- TeO2 in Fdd2: r²SCAN+rVV10 V/N 15.4 Å³/atom [measured: TeO2 (P41212): volume = 14.70 Å³/atom (diffraction)]
- PbCdSnSe₃ in C2: LDA V/N 25.4 Å³/atom
- HfZr2SnO8 in P-42m: TM V/N 11.2 Å³/atom
- In₃AlGa₃P₂As₅ in Cm: PBEsol V/N 24.2 Å³/atom
- In₄NAs₂Bi in Cm: PET-OMAD-S (machine-learned potential) V/N 26.7 Å³/atom
- Ti₃RhPt₂ in P4/mmm: r²SCAN+SOC V/N 15.1 Å³/atom
- MgHgZn2S4 in Cm: HSE06 V/N 22.1 Å³/atom
- Sc₂Se in I4/mmm: PET-OMat-S (machine-learned potential) V/N 19.6 Å³/atom
- Zr5NbB5 in C2/m: MACE-MPA-0 (machine-learned potential) V/N 15.4 Å³/atom
- LaBS₃ in P2₁/m: r2SCAN V/N 22.0 Å³/atom
- Ca2Pd3Pt3Al4 in Cmmm: vdW-DF2 V/N 19.3 Å³/atom
- Ti₃MoAl₂ in P-3m1: MACE-MPA-0 (machine-learned potential) V/N 15.8 Å³/atom
- Sr2Pt2In in C2/c: PET-OMat-S (machine-learned potential) V/N 25.8 Å³/atom [measured: volume = 24.86 Å³/atom (diffraction)]
- CdHg4S2Se3 in I-4m2: r2SCAN V/N 28.1 Å³/atom
- LaZnAl in Imm2: PET-MAD-S 1.6 (machine-learned potential) V/N 23.1 Å³/atom
- MgSnSi₂O₆ in R3: rev-vdW-DF2 V/N 13.2 Å³/atom
- Au4Ag5 in I4/mmm: PBEsol V/N 16.9 Å³/atom
- Co₂NiRu₅Ge₂Si₆ in P1: r2SCAN V/N 12.6 Å³/atom
- WMoSiGe₃ in Amm2: PBEsol V/N 14.5 Å³/atom
- KPb2C2O6F in P63/mmc: LDA V/N 13.2 Å³/atom [measured: volume = 14.12 Å³/atom (296 K, diffraction)]
- Ga₄PBiSb₂ in P-42m: rMS-RPBEl V/N 27.7 Å³/atom
- RhPt₂Ga₂ in P-3m1: r²SCAN+SOC V/N 15.4 Å³/atom
- Bi₂OS₂ in C2/m: HSE06+D3 V/N 23.4 Å³/atom
- La₂Ir₃Hg in R-3m: PET-MAD-S 1.6 (machine-learned potential) V/N 20.2 Å³/atom